- rhombohedral barium titanium oxide, -1% (0001) biaxial strain: DFT-PBE (remark: without LO-TO splitting) top optical phonon 544 cm⁻¹ [experimental value: unstrained BaTiO3 (R3m): highest zone-centre phonon = 522 cm⁻¹ (single crystal, Raman scattering)]
- Ti2Si3C5 (P3m1), at 2 GPa: GLLB-SC calculated band gap 2.26 eV
- rhombohedral Li2GeTeO6 (R3), biaxially strained by -1.5% in the (11-20) plane, cell otherwise fixed: HSE06@PBE calculated smallest direct gap 3.544 eV [experimental value: unstrained Li2GeTeO6 (R3): band gap = 4.65 eV (powder, diffuse reflectance)]
- cubic lanthanum cobalt oxide, 7.5 GPa: r2SCAN+rVV10 (remark: doubtful) net moment 0.31 μB per atom [experimental value: LaCoO3 (phase not stated): saturation moment per atom = 0.14 μB (film, 10 K, epitaxially strained on LSAT(111))]
- orthorhombic PbTiCSn (Pmm2), 1 GPa: PBE+D3(BJ) calculated band gap 0.00 eV
- YSc2N3 (P-3m1): DFT-PBEsol (remark: without LO-TO splitting) top optical phonon 616 cm⁻¹
- hexagonal ordered Ta0.2Nb0.8N (P-6m2), +2.4% (11-20) biaxial strain: WC density of states within about 0.2 eV of the Fermi level 0.081 states/eV per atom
- tetragonal hafnium niobium titanium oxide (Hf2NbTiO8) (I-42m): DFT-PBEsol energy of formation -3.20 eV per atom
- Mo2SeS3 (P3m1), +1.6% biaxial strain in the (0001) plane: rev-vdW-DF2 volume 18.9 Å³ per atom
- Li5MoNAs2 (P4/mmm): MACE-MPA-0 (machine-learned potential) volume 13.9 Å³ per atom
- orthorhombic calcium lead zirconium oxide (CaPbZr2O6) (Pmm2), 2.5 GPa: DFT-PBE (remark: doubtful) mean electron mass 0.88 electron masses
- tetragonal ordered PbZr0.5Ti0.5O3 (P4/mmm), 9 GPa: r2SCAN+rVV10 hole mass (harmonic mean over directions) 0.435 m_e
- tetragonal lanthanum scandium iron oxide (La2ScFeO6) (P4/mmm): PET-OMat-S (machine-learned potential) volume 12.9 Å³ per atom
- trigonal Ge2SbAlTe5 (P3m1): MACE-MPA-0 (machine-learned potential) (remark: doubtful: it includes the strain energy of another functional's geometry) energy of formation -0.19 eV per atom
- tetragonal ordered Cd0.5Zn0.5S (P-4m2): SevenNet-l3i5 (machine-learned potential) volume 23.0 Å³ per atom
- trigonal Ge3As4 (P31c): DFT-r2SCAN (remark: without LO-TO splitting) top optical phonon 274 cm⁻¹